Computed values

crystal  symmetry  system  experiment  functional  remark  result
NiClI  -  nanosheet  -  GGA-PBE  -  net magnetization 0.7 μB per atom
InAlN2  #156  -  -  GGA-PBE  -  lowest optical phonon frequency at Γ (imaginary shown as negative) 143.7 cm^-1
Ta4OsFe2Ir  #166  -1.2% uniaxial deformation along [0001]  -  PET-OMat-S (machine-learned potential)  -  volume per atom 16 Å^3/atom
GaAl3Sb2As2  Pm  +2% uniaxial strain along [010]  -  r²SCAN  -  strain-induced change in total energy 3.105 meV atom⁻¹; axial stress under uniaxial loading (tensile positive) 1.910 GPa
TiW  #156  -  -  r²SCAN  -  a 2.929 Å; lattice parameter c 13.47 Å; ρ 11.53 g/cm3; ⟨d_NN⟩ 2.772 Å
Hf2GeSiO8  Cmm2  -  -  GGA-PBEsol  -  E_f -2.8 eV per atom
1T-HfSe2  -  [11-20], [0001] shear strain component = +3.6%  -  rev-vdW-DF2  without LO-TO splitting  ω_max(Γ) 212 cm^-1
ZrTiSe4  -  nanosheet, +1% in-plane biaxial strain  -  GGA-PBEsol  -  ⟨d_NN⟩ 2.581 Å; out-of-plane distance between the outermost atoms 3.171 Å; minimum first-shell coordination distance d_min of Se 2.565 Å; longest Se–X distance (X = first-shell neighbor) 2.662 Å
CaPbZr2O6  P4/mmm  -  -  GGA-PBEsol  -  calculated E_g^dir 2.899 eV
PbCdS2  #123  at the lattice parameters of PbCdSe2  -  WC  -  mean density of states in a window of roughly ±0.2 eV centred on E_F 0.140 states/eV per atom
ZrGeO4  Cmmm  -  ZrGeO4 (I41/a): bulk modulus = 238 GPa (high-pressure angle-dispersive powder X-ray diffraction)  GGA-PBEsol  -  bulk elastic modulus 218 GPa
WTaS3Se  #156  -  -  r²SCAN  -  mean density of states in a window of roughly ±0.2 eV centred on E_F 0.390 states/eV per atom